First-principles data

## Ag<sub>2</sub>BaGeS<sub>4</sub> [I222, orthorhombic], without spin polarization
r2SCAN meta-GGA results
heat of formation: -0.9 eV atom⁻¹

## BiSnZnAs [R3m, rhombohedral]
r2SCAN+rVV10 results
magnetization M: 0.0 μB/atom

## Al₄CoPr₂Si₂ [I4/mmm, tetragonal]
r2SCAN meta-GGA results
ρ<sub>calc</sub>: 4.85 g/cm3
decomposition energy (negative if stable): 42 meV atom⁻¹
density of states at the Fermi level: 0.29 per eV per atom

## GdO<sub>2</sub>H<sub>2</sub>Cl [P2<sub>1</sub>/m, monoclinic]
an estimate of Ce³⁺'s light (PBEsol ΔSCF and a learned potential's force constants) results
Ce(III) luminescence Stokes shift (est.): 0.70 eV
estimated FWHM of each of the two Ce³⁺ emission bands at room temperature: 334 meV

## MoCeN<sub>2</sub> [Pnma, orthorhombic], (103) face
r2SCAN meta-GGA results
specific surface energy: 1.6 J/m2

## La<sub>2</sub>O<sub>4</sub> [C2/m, monoclinic], (11-1) face
r2SCAN+rVV10 results
specific surface energy: 0.9 J/m2

## Ni<sub>4</sub>CuLa<sub>5</sub>Sr<sub>5</sub>O<sub>20</sub> [P1, triclinic], F<sub>i</sub>
r2SCAN+U results
binding energy of an extra fluorine atom to the host lattice: 2.02 eV
volume change on inserting one F atom: 7.5 Å^3
ΔM<sub>tot</sub> of the cell on adding one F atom: -1 μ_B

## TiNiP2 [Pnma]
r2SCAN meta-GGA results
heat of formation: -0.9 eV atom⁻¹

## Cr3Rh7 [C2/m]
r2SCAN meta-GGA results
atomic volume: 14 Å³ per atom

## 2H-tungsten(IV) sulfide, Bi<sub>S</sub>
the study of a defect (r2SCAN+rVV10, against HSE06's band edges) results
defect formation energy E<sub>f</sub> (E<sub>F</sub> at midgap, most favorable chemical potentials): 1.37 eV

## GaNi<sub>24</sub>Sr<sub>23</sub>O<sub>72</sub> [P1, triclinic]
DFT (PBEsol) results
remark: the magnetic order is undecided
highest magnetic moment on any atom: 0.50 μ_B
saturation magnetisation μ_0M_s: 0.01 T

## PbRh<sub>2</sub>Pr [Fm-3m, cubic]
r2SCAN meta-GGA results
B<sub>0</sub>: 119 GPa

## Be<sub>8</sub>Cd<sub>8</sub>Si<sub>16</sub>BiAs<sub>31</sub> [P1, triclinic], (1-11) face
r2SCAN meta-GGA results
specific surface energy: 0.7 J/m2

## Ra2CuScO4 [P4/mmm]
r2SCAN meta-GGA results
ρ<sub>calc</sub>: 7.36 g/cm3
decomposition energy (negative if stable): -61 meV atom⁻¹
E<sub>coh</sub>: 5.47 eV atom⁻¹

## WZr<sub>16</sub>Pb<sub>15</sub>O<sub>48</sub> [P1, triclinic]
r2SCAN meta-GGA results
highest magnetic moment on any atom: 0.77 μ_B
saturation magnetisation μ_0M_s: 0.02 T

## MnK<sub>6</sub>F<sub>8</sub> [Fm-3m, cubic], V<sub>Mn</sub><sup>×</sup>, Mn-rich limit
r2SCAN+U results
formation energy E<sub>f</sub>: 4.7 eV